Simulation summary

We ran LDA on β-molybdenum digermanide (remark: doubtful: it includes the strain energy of another functional's geometry) and found that its energy of formation is -0.2 eV/atom.

When the (0001) facet of Pd3Zn2Al2 in R-3m (20.4 Å thin film) is calculated with r2SCAN, the mean distance to the nearest neighbour is 2.535 Å, the distance between the film's outermost nuclei is 18.80 Å and the shortest distance between two atoms is 2.487 Å.

When Pb replacing Ga in LaRhGa in P4/nmm (1/8 substitution) is calculated with OFR2 (remark: doubtful: it includes the strain energy of another functional's geometry), the substitution energy is 0.7 eV.

We ran HSE06 on K2MnI2Cl4 in I4/mmm (remark: doubtful: the cell and its end members may not have kept one structure) and found that its energy of mixing from K2MnCl6 and K2MnI6 in the Fm-3m structure is 14.81 meV/atom.

We ran r²SCAN+SOC on a neutral Al vacancy in AuCu2AlS4 in I-42m (32 atoms per supercell, pure elements as reference) and found that its defect formation energy is 4.7 eV.

We ran N12 on a neutral Al vacancy in AuAl in P4/nmm (32-atom supercell, Al-rich conditions) (remark: doubtful: it includes the strain energy of another functional's geometry) and found that its defect formation energy is 1.0 eV.

When La4YAu5 in P4/mmm is calculated with r²SCAN+SOC (remark: doubtful: it includes the strain energy of another functional's geometry), the energy of formation is -0.9 eV/atom.

We ran r2SCAN on Ni7PdAu6Al2 in C2 and found that its energy of formation is -0.1 eV/atom.

When the (110) surface of La3Pd in Cmcm (11.0 Å film) is calculated with HSE06 (remark: doubtful: it includes the strain energy of another functional's geometry), the surface energy is 0.9 J/m2.

We ran vdW-DF3-opt2 on CoNi6Ge4 in P3m1 and found that its density of states within about 0.4 eV of the Fermi level is 0.569 states/eV per atom.

When a 2D sheet of NbSn2S6 in C2/m (1-layer-thick film) is calculated with HSE06+D3(BJ), the density of states within about 0.2 eV of the Fermi level is 0.161 states/eV per atom.

We ran rVV10 on a sheet of BiSbSeTe2 in R-3m (2 layers) and found that its mean electron mass is 0.08 m_e.

When a film, in (001) orientation, of iron arsenide (FeAs) (roughly 9 Å in thickness, outermost As sites occupied by Sb) is calculated with PBEsol, the density of states within about 0.2 eV of the Fermi level is 0.830 states/eV per atom, the spin polarisation near the Fermi level is -39.29 % and the largest spin moment on one atom is 1.995 μB.

When the (100) facet of U2Ru2Sn in P4/mbm (11.2 Å thin film) is calculated with r²SCAN+SOC (remark: doubtful: it includes the strain energy of another functional's geometry), the surface energy is 1.8 J/m2.

We ran r2SCAN on the (100) facet of W3CrB4 in Imm2 (7.7 Å thin film) and found that its work function is 4.6 eV.

We ran HSE06 on the (11-20) facet of TaNbW4 in P-3m1 (6.8 Å thin film) and found that its work function is 4.8 eV.

When Ta8VCr3Fe4 in P4/mmm is calculated with PBEsol+DMFT, the calculated band gap is 0.0 eV.

We ran r2SCAN on YRuIn3 in Pm-3m and found that its density of states within about 0.4 eV of the Fermi level is 0.411 states/eV per atom.

When Pd3Ag8 in C2/m is calculated with PET-OMat-S (machine-learned potential), the energy of formation is -0.1 eV/atom.

When FePt3Ni4 in Immm is calculated with r²SCAN+rVV10, the net moment is 1.0 μB/atom.

When FrCsTeCl6 in F-43m is calculated with r2SCAN, the volume is 33 Å³/atom.

We ran LDA on Br replacing S in ZrPS in C2/m (1/10 substitution) and found that its density of states within about 0.4 eV of the Fermi level is 0.167 states/eV per atom.

When 2H delafossite YCuO2 is calculated with HSE06, the calculated widest gap near the Fermi level is 3.975 eV and the calculated gap between filled and empty levels is 3.975 eV. Experiment gives YCuO2 (phase not stated) an optical gap of 3.5 eV.

When Sc replacing Ti (site 1 of 3) in Ti3Ta4NbC4 in P3m1 (8.33% Sc substitution) is calculated with mBEEF, the density of states within about 0.4 eV of the Fermi level is 0.633 states/eV per atom.

We ran PBEsol on the (100) facet of Ta4Nb5 in I4/mmm (19.7 Å thin film) and found that its work function is 3.7 eV.

We ran revPBE0 on wurtzite indium(III) phosphide in P6_3mc and found that its calculated widest gap near the Fermi level is 2.343 eV and its calculated gap between filled and empty levels is 2.343 eV. Experiment gives InP (P63mc) a band gap of 1.42 eV (nanostructure, 300 K, photoluminescence).

We ran rev-vdW-DF2 on a 2D sheet of Ga4Se3S in Cm (N = 2 layers) (remark: doubtful) and found that its ionization energy is 5.8 eV.

When a film, in (100) orientation, of ScPd2Cu (t_film ≈ 10 Å, surface ∥ parent {110}_tet) is calculated with PBEsol, the calculated band gap is 0.0 eV.

When CuGaSi2O6 in R3 is calculated with HSEsol, the calculated gap between filled and empty levels is 2.418 eV.

We ran HISS on the (0001) facet of Nb3N2 in R-3c (10.3 Å thin film) and found that its density of states within about 0.2 eV of the Fermi level is 0.498 states/eV per atom.

When the (110) facet of BeGeN2 in I-42d (5.9 Å thin film) is calculated with HSE12, the ionization energy is 7.0 eV.

We ran r²SCAN-L on Bi replacing Se in MgCd3Se4 in P-43m (1/16 substitution) (remark: doubtful: it includes the strain energy of another functional's geometry) and found that its substitution energy is 3.1 eV.